Computed values

DFT-r2SCAN predicts that the (20-1) surface of Ca5Sc2O8 (C2/m) has a surface energy of 0.86 J/m2.
DFT-r2SCAN gives tetragonal BaNi₂As₂ (#139) a calculated band gap of 0.00 eV. In experiments on it, the band gap is 0 eV (metallic, no gap).
DFT-r2SCAN predicts that BaSr₂La₉Cu₆N₁₂ (#38) has a calculated band gap of 0.00 eV.
r2SCAN+rVV10 predicts that BaLa₂PdPt₂ (#62) has an energy of formation of -0.97 eV/atom.
DFT-r2SCAN gives a dilute Cu solute in Hf₂TiC₃ (#164) a heat of solution of Cu of 1.94 eV, a heat of solution of Cu at saturation of 1.94 eV, a change of volume by one atom of Cu of 9.2 Å³ and an excess of the heat at saturation over that from the element of 0.00 eV.
the study of a defect (r2SCAN, against HSE06's band edges) predicts that a Mg substitutional on Al in YAlS₃ (#62) has a defect's formation energy in mid-gap, under the growth that favours it of -0.27 eV.
r2SCAN+U predicts that Mg₃NiO₄ (#63) has a volume of 11.0 Å³/atom.
DFT-r2SCAN gives the (100) facet of BaRhPdInSn (#129) a surface energy of 0.79 J/m2.
DFT-HSE06 predicts that La₃Ga₃Mo₂O₁₂ (#230) has a net moment of 0.00 μB/atom.
DFT-r2SCAN predicts that MnB₄ (#14) (no spin) has a calculated band gap of 0.00 eV.
DFT-r2SCAN predicts that the (010) facet of Ti₂GeO₆ (#2) has a surface energy of 0.81 J/m2.
DFT-r2SCAN gives Sr₂IrBe (#160) a shear modulus of 12 GPa and a Young's modulus of 31 GPa.
r2SCAN+D4 gives Al₂GeS₄ (#164) (element: S, face: (0 0 1)) an energy of a vacancy of S in a face of 4.55 eV.
DFT-r2SCAN predicts that BiSc(BO₃)₂ (#148) has an energy of formation of -2.63 eV/atom.
the study of adsorption in HSE06+D4 (starting from r2SCAN's structures) predicts that the (102) surface of HgCd2ZnSe4 (I-42m) has an adsorption energy of O by HSE06+D4 of 2.31 eV, an adsorption energy of S by HSE06+D4 of 0.71 eV and an adsorption energy of O less that of S by HSE06+D4 of 1.60 eV.
DFT-PBEsol predicts that the (011̄6) facet of Ac₃O₄ (#164) has a surface energy of 0.65 J/m2.
RPA on RPBE's orbitals, for r2SCAN's lowest face gives TiRe2 (I4/mmm) a surface energy by the RPA of 3.45 J/m².
DFT-r2SCAN gives the (210) facet of ZrIr (#62) a work function of 4.12 eV.
r2SCAN+rVV10 predicts that the (010) facet of (NH₄)₂Mo₇S₁₄·2NH₃ (#6) has a surface energy of 0.31 J/m2.
HSE06+D3 predicts that Mg₄CdTe₅ (#82) has a net moment of 0.00 μB/atom.
r2SCAN+U, scaled to measurement predicts that CaB₂O₄ (#60) has an energy of Mn²⁺'s emission from r2SCAN+U of 2.33 eV.
DFT-r2SCAN predicts that Rb₃KPd₂Te₂O₁₀ (#11) has a net moment of 0.00 μB/atom.
DFT-r2SCAN predicts that CaO (Cmcm) has a volume of 14.9 Å³/atom. When CaO (Fm-3m) is measured, the volume is 13.92 Å³/atom (298 K, diffraction).
DD-RSH-CAM with spin-orbit coupling predicts that Sc₄TeS₅ (#5) has a calculated band gap of 2.09 eV.
r2SCAN+D3 gives CuHg3 (P63/mcm) an energy of formation of 0.11 eV/atom.
r2SCAN+rVV10 predicts that RbLi2Sc3O6 (P63/mmc) has a net moment of 0.00 μB/atom.
DFT-HSE06 gives (H₃O)₂(NO₂)(NO₃)₃ (#1) a calculated least direct gap of 5.10 eV.
DFT-r2SCAN gives TiFeB₆ (#31) a shear modulus of 229 GPa and a Young's modulus of 535 GPa.
PET-MAD, by classical dynamics gives PdPt₃Sc₄O₁₄ (#166) (temperature: 1600) a mean linear thermal expansion from 300 K to 1600 K in dynamics under a universal potential of 10.7 10⁻⁶/K.
DFT-r2SCAN gives Y₅Si₃ (#140) a density of 4.52 g/cm³, an energy above competing phases of 62 meV/atom, a cohesive energy of 5.05 eV/atom and a states at Fermi level of 0.93 per eV per atom. As measured, Y5Si3 (P63/mcm) has a density of 4.514 g/cm³ (X-ray).
DFT-HSE06 predicts that Ba₃In₂O₆ (#167) has a volume of 16.6 Å³/atom. As measured, Ba3In2O6 (I4/mmm) has a volume of 17.29 Å³/atom (diffraction).
DFT-r2SCAN gives HgIn₃₂Sn₈S₃₁ (#1) a bulk modulus of 29 GPa.